{"formula": "kotulskite (PdTe)", "sg": "P6_3/mmc, No. 194", "case": "ε_biax = -1.5% in the (0001) plane", "xc": "r2SCAN", "density of states within about 0.2 eV of the Fermi level [states/eV per atom]": 0.504, "mean Fermi velocity [10⁵ m/s]": 5.715, "Drude plasma energy (mean over directions) [eV]": 5.507, "Drude plasma energy (in the basal plane) [eV]": 4.873, "Drude plasma energy (along c) [eV]": 6.594, "resistivity times mean free path, ρλ (mean over directions) [10⁻¹⁶ Ω m²]": 10.78}
{"formula": "RuWMo2", "sg": "Fm-3m", "xc": "WC", "density of states within about 0.2 eV of the Fermi level [states/eV per atom]": 1.232, "mean Fermi velocity [10⁵ m/s]": 3.746}
{"formula": "RhCuAl2", "sg": "P3m1, No. 156", "xc": "PBEsol", "remark": "doubtful", "density of states within about 0.2 eV of the Fermi level [states/eV per atom]": 0.463}
{"formula": "Li", "sg": "Fm-3m, No. 225", "case": "ε_biax = +2.4% in the (110) plane", "xc": "LDA", "density of states within about 0.2 eV of the Fermi level [states/eV per atom]": 0.499, "mean Fermi velocity [10⁵ m/s]": 7.915, "Drude plasma energy (mean over directions) [eV]": 6.526, "resistivity times mean free path, ρλ (mean over directions) [10⁻¹⁶ Ω m²]": 9.678, "mean in-plane stress, positive in tension [GPa]": 0.632, "lab value": "unstrained Li (Im-3m): plasma energy 6.4 eV (by fitting optical data)"}
{"formula": "ScPd2Al", "sg": "Fm-3m, No. 225", "case": "at the lattice parameters of ScPd2Sn", "xc": "LDA (VWN)", "density of states within about 0.2 eV of the Fermi level [states/eV per atom]": 0.512, "mean Fermi velocity [10⁵ m/s]": 6.239}
{"formula": "W2CoB2", "sg": "Immm, No. 71", "xc": "r2SCAN", "density of states within about 0.2 eV of the Fermi level [states/eV per atom]": 0.464, "Drude plasma energy (mean over directions) [eV]": 4.476, "resistivity times mean free path, ρλ (mean over directions) [10⁻¹⁶ Ω m²]": 10.42}
{"formula": "B19 TiPt", "sg": "Pmma", "xc": "PBE", "density of states within about 0.2 eV of the Fermi level [states/eV per atom]": 1.036, "mean Fermi velocity [10⁵ m/s]": 3.242}
{"formula": "RuSe2", "sg": "P4_2/mnm, No. 136", "xc": "r²SCAN+D3(BJ)", "density of states within about 0.2 eV of the Fermi level [states/eV per atom]": 0.438}
{"formula": "AuInBi", "sg": "P4/nmm, No. 129", "xc": "LDA", "remark": "doubtful", "density of states within about 0.2 eV of the Fermi level [states/eV per atom]": 0.409}
{"formula": "Ge", "case": "ε_biax = -1.5% in the (001) plane", "xc": "GFN1-xTB (tight binding)", "density of states within about 0.2 eV of the Fermi level [states/eV per atom]": 0.034, "energy relative to the unstrained cell [meV/atom]": 3.823, "mean in-plane stress, positive in tension [GPa]": -1.641}
{"formula": "Mo3Ag", "sg": "Pm-3m, No. 221", "xc": "r2SCAN", "density of states within about 0.2 eV of the Fermi level [states/eV per atom]": 0.549, "mean Fermi velocity [10⁵ m/s]": 6.883, "shear modulus (Hill average) [GPa]": 93.59, "Young's modulus (Hill average) [GPa]": 248.0, "elastic constant C11 [GPa]": 290.3, "elastic constant C12 [GPa]": 208.4}
{"formula": "ScAu2", "sg": "I4/mmm, No. 139", "xc": "PBEsol", "density of states within about 0.2 eV of the Fermi level [states/eV per atom]": 0.354, "mean Fermi velocity [10⁵ m/s]": 5.749, "shear modulus (Hill average) [GPa]": 54.07, "Young's modulus (Hill average) [GPa]": 143.7, "elastic constant C11 [GPa]": 168.2, "elastic constant C12 [GPa]": 131.6}
{"formula": "MoCu2Al", "sg": "F-43m", "xc": "LDA", "density of states within about 0.2 eV of the Fermi level [states/eV per atom]": 1.132, "mean Fermi velocity [10⁵ m/s]": 2.006, "largest spin moment on one atom [μB]": 0.000}
{"formula": "Cr", "sg": "Im-3m, No. 229", "case": "external pressure of 6 GPa", "xc": "r2SCAN", "density of states within about 0.2 eV of the Fermi level [states/eV per atom]": 0.605, "mean Fermi velocity [10⁵ m/s]": 5.795}
{"formula": "α-Pt2Si", "xc": "LDA", "density of states within about 0.2 eV of the Fermi level [states/eV per atom]": 0.240, "mean Fermi velocity [10⁵ m/s]": 10.97, "Drude plasma energy (mean over directions) [eV]": 7.389, "Drude plasma energy (in the basal plane) [eV]": 6.194, "Drude plasma energy (along c) [eV]": 9.331, "resistivity times mean free path, ρλ (mean over directions) [10⁻¹⁶ Ω m²]": 10.70}
{"formula": "Ru3Ni", "sg": "P-6m2, No. 187", "xc": "LDA", "density of states within about 0.2 eV of the Fermi level [states/eV per atom]": 0.929, "mean Fermi velocity [10⁵ m/s]": 4.167}